DFT results

Task: estimate the hybrid DFT (HSE06) result for C12H14ClN3 (P-1).
Answer: calculated band gap 2.46 eV

Q: What does r2SCAN+rVV10 give for PdTe2 (Pnnm)?
A: The calculated band gap is 0.00 eV.
In the lab, PdTe2 (P-3m1) shows a band gap of 0 eV (a metal, no gap).

Task: estimate the hybrid DFT (HSE06) result for Al2Fe3Si3O12 (Cc).
Answer: calculated band gap 3.91 eV

Q: What does DFT (r2SCAN) give for CrLi3O4Cl (P4/nmm)?
A: The calculated band gap is 2.84 eV.

Task: estimate the DFT (r2SCAN) result for Sn4Au3CuSr2 (P-4m2).
Answer: calculated band gap 0.00 eV

Q: What does hybrid DFT (HSE06) give for Rb2WSe4 (Pnma)?
A: The calculated band gap is 2.00 eV.

Q: What does hybrid DFT (HSE06) give for FeBiSrO4 (P2_1/m)?
A: The calculated band gap is 3.74 eV.

Q: What does DFT (r2SCAN) give for Zr2FeCo (P4/mmm)?
A: The calculated band gap is 0.00 eV.

Q: What does hybrid DFT (HSE06) give for AuBaP (P6_3/mmc)?
A: The calculated band gap is 0.00 eV.

Q: What does hybrid DFT (HSE06) give for CaCo3C4O12 (P1)?
A: The calculated band gap is 4.78 eV.

Task: estimate the DFT (r2SCAN) result for BiPd15Y4 (P4/mmm).
Answer: calculated band gap 0.00 eV

Task: estimate the hybrid DFT (HSE06) result for Tl3K2Br5 (C2/m).
Answer: calculated band gap 3.19 eV

Q: What does hybrid DFT (HSE06) give for C8H12CuN18O6 (P-1)?
A: The calculated band gap is 4.08 eV.

Task: estimate the hybrid DFT (HSE06) result for LiHSeO3 (P2_12_12_1).
Answer: calculated band gap 5.92 eV

Task: estimate the r2SCAN+rVV10 result for Lu2CBr2 (P-3m1).
Answer: calculated band gap 1.08 eV

Q: What does hybrid DFT (HSE06) give for ZrCl2 (P-1)?
A: The calculated band gap is 0.97 eV.

Q: What does r2SCAN+rVV10 give for Sc2SnSe4 (C2/m)?
A: The calculated band gap is 0.29 eV.

Q: What does hybrid DFT (HSE06) give for Sn3Ba4O10 (I4/mmm)?
A: The calculated band gap is 3.13 eV.

Task: estimate the hybrid DFT (HSE06) result for CdCeAsO (P4/nmm).
Answer: calculated band gap 1.82 eV

Task: estimate the DFT (r2SCAN) result for SrRh6Sn3Si (P-6m2).
Answer: calculated band gap 0.00 eV

Task: estimate the DFT (r2SCAN) result for AgPt2Pd4 (R-3m).
Answer: calculated band gap 0.00 eV

Task: estimate the DFT (r2SCAN) result for Ni2Cu7 (P-31m).
Answer: calculated band gap 0.00 eV

Q: What does GW (G₀W₀@r2SCAN) give for BiAl2P (I-42d)?
A: The calculated band gap is 1.67 eV.

Q: What does hybrid DFT (HSE06) give for NpZn2RbCl8 (R-3)?
A: The calculated band gap is 3.88 eV.

Task: estimate the r2SCAN+U+rVV10 result for Mn2HgTlCl8 (P-1).
Answer: calculated band gap 0.10 eV

Q: What does DFT (r2SCAN) give for Al3ZnAg3 (R3m)?
A: The calculated band gap is 0.00 eV.

Q: What does DFT (r2SCAN) give for Al3CuPdNiY3 (P-6)?
A: The calculated band gap is 0.00 eV.

Task: estimate the hybrid DFT (HSE06) result for needle-like HfSrSe3 (Pnma).
Answer: calculated band gap 1.77 eV

Q: What does hybrid DFT (HSE06) give for Tl3U3HfS8 (R-3m)?
A: The calculated band gap is 0.00 eV.

Q: What does hybrid DFT (HSE06) give for Tl3SeO4F (P-43m)?
A: The calculated band gap is 3.52 eV.

Task: estimate the hybrid DFT (HSE06) result for SrFe4Cm3O12 (Pm).
Answer: calculated band gap 0.00 eV

Q: What does hybrid DFT (HSE06) give for MnCs3O4 (Imm2)?
A: The calculated band gap is 3.77 eV.